{"formula": "PbO", "sg": "Pmn21, #31", "case": "biaxial ε∥ = -0.8%, (010) plane", "xc": "rev-vdW-DF2", "volume [Å³ per atom]": 18.9, "expt.": "unstrained PbO (P4/nmm): volume 19.63 Å³/atom (78 K, diffraction)"}
{"formula": "TiSiC2", "sg": "P3m1, #156", "case": "biaxial ε∥ = -0.8%, (11-20) plane", "xc": "LDA", "volume [Å³ per atom]": 11.2}
{"formula": "GeSiO4", "sg": "P21, #4", "xc": "MACE-MPA-0+D3(BJ) (machine-learned potential)", "volume [Å³ per atom]": 15.5}
{"formula": "W2Mo5N7", "sg": "P-6m2, #187", "case": "biaxial ε∥ = +3%, (0001) plane", "xc": "PBEsol", "volume [Å³ per atom]": 10.4}
{"formula": "Cu2Al3", "sg": "P-3m1, #164", "case": "biaxial ε∥ = -1.6%, (0001) plane", "xc": "r2SCAN", "volume [Å³ per atom]": 14.2}
{"formula": "Fe5Ni", "sg": "Cmmm, #65", "case": "biaxial ε∥ = -1.5%, (001) plane", "xc": "PBE", "volume [Å³ per atom]": 11.6}
{"formula": "WMo2VTe8", "sg": "Pm, #6", "case": "biaxial ε∥ = +2.4%, (001) plane", "xc": "r²SCAN+rVV10", "volume [Å³ per atom]": 26.0}
{"formula": "Co4Ni3Cu", "sg": "Pmmm", "xc": "LDA", "volume [Å³ per atom]": 10.2}
{"formula": "Rb3MgNi2F9", "sg": "P63/mmc, #194", "xc": "PBE+U", "volume [Å³ per atom]": 14.6}
{"formula": "cubic InP", "sg": "F-43m, #216", "case": "-2% [111] uniaxial strain", "xc": "PBEsol", "volume [Å³ per atom]": 25.1, "expt.": "unstrained InP (F-43m): volume 25.41 Å³/atom (diffraction)"}
{"formula": "alpha-PtO2", "sg": "P-3m1", "case": "+2.4% biaxial strain in the (0001) plane", "xc": "LDA", "volume [Å³ per atom]": 10.9}
{"formula": "TiSSe", "sg": "P-3m1, #164", "xc": "PBE+D3(BJ)", "volume [Å³ per atom]": 19.8}
{"formula": "YSc6InN8", "sg": "C2/m", "case": "at 9 GPa", "xc": "PET-MAD-S 1.6 (machine-learned potential)", "volume [Å³ per atom]": 11.4}
{"formula": "In4N3Cl3", "sg": "Cm, #8", "case": "biaxial ε∥ = -0.5%, (001) plane", "xc": "PET-MAD-S 1.6+D3(BJ) (machine-learned potential)", "volume [Å³ per atom]": 20.3}
{"formula": "HfMoCSi", "sg": "R3m, #160", "xc": "revTPSS", "volume [Å³ per atom]": 14.0}
{"formula": "zinc blende CdSe", "sg": "F-43m, #216", "xc": "rSCAN", "volume [Å³ per atom]": 28.7, "expt.": "CdSe (P63mc): volume 28.05 Å³/atom (diffraction)"}
{"formula": "SnSi3O8", "sg": "R3m, #160", "case": "5 GPa", "xc": "PET-OMat-S (machine-learned potential)", "volume [Å³ per atom]": 19.0}
{"formula": "Nb5MoN6", "sg": "Amm2, #38", "case": "-1% [010] uniaxial strain", "xc": "PET-OMAD-S (machine-learned potential)", "volume [Å³ per atom]": 10.3}
{"formula": "WTi2VS8", "sg": "Cmm2, #35", "xc": "PBEsol", "volume [Å³ per atom]": 18.1}
{"formula": "CuTaS3", "sg": "Pnma, #62", "case": "-2.25% [001] uniaxial strain", "xc": "PBEsol", "volume [Å³ per atom]": 18.8, "expt.": "unstrained CuTaS3 (Pnma): volume 19.80 Å³/atom (diffraction)"}
{"formula": "Ba", "sg": "I4/mmm, #139", "xc": "PET-OMat-S (machine-learned potential)", "volume [Å³ per atom]": 64.2, "expt.": "Ba (Im-3m): volume 63.44 Å³/atom (300 K, diffraction)"}
{"formula": "LaCoAl2", "sg": "Cmmm, #65", "case": "biaxial ε∥ = +3%, (001) plane", "xc": "PET-OMat-S (machine-learned potential)", "volume [Å³ per atom]": 20.6}
{"formula": "Mo2SSe3", "sg": "P-3m1, #164", "xc": "GFN1-xTB (tight binding)", "remark": "doubtful: it relaxed to a cell whose proportions differ from the given one's by over 8%", "volume [Å³ per atom]": 19.7}
{"formula": "3R-CuAlO2", "xc": "r2SCAN", "volume [Å³ per atom]": 9.9, "expt.": "volume 10.04 Å³/atom (diffraction)"}
{"formula": "BaSrZrTiO6", "sg": "F-43m", "case": "-2% biaxial strain in the (001) plane", "xc": "r2SCAN", "volume [Å³ per atom]": 13.1}
{"formula": "Ba2AlNbO6", "sg": "P4/mmm, #123", "case": "7.5 GPa", "xc": "CHGNet 0.3.0 (machine-learned potential)", "volume [Å³ per atom]": 12.8}
{"formula": "Ge2N2O", "sg": "Imm2", "case": "-3% uniaxial strain along [010]", "xc": "PBE+D3", "volume [Å³ per atom]": 13.7, "expt.": "unstrained Ge2N2O (Cmc21): volume 13.68 Å³/atom (diffraction)"}
{"formula": "La2TiFeO6", "sg": "P4/mmm, #123", "xc": "MACE-MPA-0 (machine-learned potential)", "volume [Å³ per atom]": 12.4}
{"formula": "Mg2SSe", "sg": "P3m1, #156", "xc": "PBE+D3(BJ)", "volume [Å³ per atom]": 24.0}
{"formula": "SrGa2", "sg": "P6/mmm, #191", "case": "-3% [1-100] uniaxial strain", "xc": "r2SCAN", "volume [Å³ per atom]": 25.1}
{"formula": "Sr2ZrTiO6", "sg": "Amm2, #38", "xc": "MACE-MPA-0 (machine-learned potential)", "volume [Å³ per atom]": 13.6}
{"formula": "chalcopyrite CuGaS2", "case": "initial space group I-42d", "xc": "r2SCAN", "volume [Å³ per atom]": 18.8, "expt.": "volume 18.75 Å³/atom (diffraction)"}